Computed values

Crystal	Symmetry	Case	Functional	Remark	Result	experiment
In2HfSiO7	Cm	-	LDA	doubtful: it includes the strain energy of another functional's geometry	ΔHf -2.70 eV per atom	-
H4AsF	P63mc	-	PBEsol	doubtful	direction-averaged hole mass mh (harmonic mean) 4.113 m0	-
KCo2SbAs	I4mm	-2.25% uniaxial strain along [001]	PBEsol	-	average transverse strain 0.507 %	-
Ag2BiO3	Pc	+2.25% shear strain between [100] and [010]	HSE03	-	calculated lowest direct band-gap energy E_dir 1.435 eV	Ag2BiO3 (Pnn2): optical gap 1.25 eV (roughly, at an unstated temperature, by spectroscopic ellipsometry, on a polycrystal)
InGa₃Al₃Sb₇	Cm, no. 8	-	rSCAN	doubtful: it includes the strain energy of another functional's geometry	ΔHf -0.25 eV per atom	-
ordered AlP₀.₇₅Sb₀.₂₅	Amm2, no. 38	-	r2SCAN	-	conduction-band effective mass 0.30 m0	-
maricite NaMnPO₄	-	-1% (100) biaxial strain	PBEsol	not the ground state	conduction-band effective mass 1.21 m0	-
Ti₂Pt₃Se₁₀	P3̄m1, no. 164	-1.5% (112̄0) biaxial strain	PBE+D3(BJ)	-	unit-cell parameter a 3.641 Å; unit-cell edge length c 25.98 Å; D_calc 8.094 g cm⁻³; average nearest-neighbor distance 2.520 Å; minimum first-shell distance around Ti 2.559 Å; distance from Ti to its farthest first-shell neighbor 2.595 Å	-
CsCl-type AlSb	-	-	PBEsol	-	atomic volume 21.7 Å³ per atom	AlSb (F-43m): volume 28.86 Å³/atom (diffraction)
NbWV2Se8	Imm2	-	PBEsol	-	D_calc 6.683 g cm⁻³; average nearest-neighbor distance 2.431 Å; unit-cell parameter a 8.579 Å; unit-cell parameter b 8.594 Å; unit-cell edge length c 6.810 Å; average Se-site bond length (3 nearest neighbors) 2.487 Å	-
2H-WS₂	-	-1.5% (0001) biaxial strain	rVV10	-	frequency of the lowest Γ-point optical mode (negative values denote imaginary frequencies) 24.38 1/cm	-
LiSn₃O₄	Cmmm, no. 65	at p = 20 GPa	PBE	-	unit-cell parameter a 6.653 Å; unit-cell parameter b 9.017 Å; unit-cell edge length c 3.287 Å; D_calc 7.193 g cm⁻³; average nearest-neighbor distance 2.192 Å	-
ZrSi3O8	R3m	-	PBEsol	-	atomic volume 20.1 Å³ per atom	-
BaPbZr₂O₆	P4/mmm, no. 123	uniaxial strain ε = -3% along [110]	PBEsol	-	energy relative to the unstrained structure 9.271 meV per atom; σ_uniaxial (tensile > 0) -6.683 GPa	-
ordered CsGeCl₁.₅I₁.₅	P4̄m2, no. 115	-	HSE06@PBE	-	calculated energy band gap 1.40 eV	-
BaAl₂HfO₆	P4/mmm, no. 123	-	PBE	-	ΔHf -2.83 eV per atom	-
Ga₃PAsSb	Imm2, no. 44	-0.5% (001) biaxial strain	PET-OMat-S+D3(BJ) (machine-learned potential)	-	energy relative to the unstrained structure 0.333 meV per atom; half-trace of the in-plane stress tensor (compression negative) -0.478 GPa	-
WSSe	-	2D form	LDA	-	average in-plane Young's modulus of the sheet 141.3 N/m	-
NiAs-type MnSb	P63/mmc	-2% biaxial strain in the (0001) plane	PBE	-	unit-cell parameter a 4.011 Å; unit-cell edge length c 5.671 Å; D_calc 7.428 g cm⁻³; average nearest-neighbor distance 2.715 Å; minimum first-shell distance around Mn 2.715 Å; distance from Mn to its farthest first-shell neighbor 2.835 Å	unstrained MnSb (NiAs type, P63/mmc): a = 4.12, c = 5.78 Å (composition may deviate from nominal); unstrained MnSb (hexagonal, P63/mmc): density 6.71 g/cm³
ordered AlP₀.₅Sb₀.₅	R3m, no. 160	biaxially strained by -1.5% in the (101̄0) plane, cell otherwise fixed	WC	-	calculated energy band gap 0.27 eV	-
ReB2-type RuB₂	P6₃/mmc, no. 194	-	PBEsol	-	N(E) within ~0.2 eV of EF 0.349 states/eV per atom	-
Pb2TiRuO6	Pmm2	-0.8% biaxial strain in the (001) plane	vdW-DF-cx	-	largest atomic spin magnetic moment 0.353 μB	-
SnSi4C5	I-4m2	-	r2SCAN	doubtful	direction-averaged hole mass mh (harmonic mean) 0.515 m0	-
Bi2MnAlO6	I4/m	-	LDA	-	atomic volume 10.8 Å³ per atom	-
Fe9CoPd2	P4/mmm	-	PBEsol	-	atomic volume 12.1 Å³ per atom	-
HfO2	Pca21	+2% biaxial strain in the (001) plane	PBEsol	-	frequency of the lowest Γ-point optical mode (negative values denote imaginary frequencies) 113.8 1/cm; average ε∞ 5.073; isotropically averaged refractive index n(λ → ∞) 2.252	unstrained HfO2 (phase not stated): electronic permittivity 4 (from refractive index squared), refractive index 1.95 (infrared)
ScN	P63mc	on the lattice of GaN	PBEsol	-	calculated energy band gap 2.71 eV	unstrained ScN (rock salt, Fm-3m): band gap 1.2 eV (ARPES)
Na₄CuPdF₈	P1̄, no. 2	biaxially strained by +2.4% in the (001) plane, cell otherwise fixed	r2SCAN	-	largest atomic spin magnetic moment 0.761 μB; energy relative to the unstrained structure 4.860 meV per atom; half-trace of the in-plane stress tensor (compression negative) 2.408 GPa	-
FeCoMnNi	Pmmm, no. 47	uniaxial strain ε = +1% along [100]	LDA	-	N(E) within ~0.2 eV of EF 1.519 states/eV per atom; average Fermi velocity 2.351 10⁵ m/s; DOS spin polarization near EF 37.95 %; largest atomic spin magnetic moment 1.610 μB	-
TaNiSi₂	Pmm2, no. 25	fixed HfNiSi₂ cell	PBEsol	-	N(E) within ~0.4 eV of EF 0.480 states/eV per atom	-
cubic perovskite CaSnO3	Pm-3m	-	PBE	-	isotropic Poisson ratio (VRH) 0.264; polycrystalline longitudinal elastic wave velocity vl 7.114 km s⁻¹; transverse sound velocity vt of the polycrystalline aggregate 4.028 km s⁻¹; Debye temperature from elastic constants 560.8 K	CaSnO3 (orthorhombic, Pnma): longitudinal speed of sound 6.97 km/s (polycrystal), transverse speed of sound 4.02 km/s (polycrystal)
BiFeAl₂O₆	R3, no. 146	-	PET-OMat-S (machine-learned potential)	not the ground state; without LO-TO splitting	highest optical phonon frequency at Γ 691 1/cm	-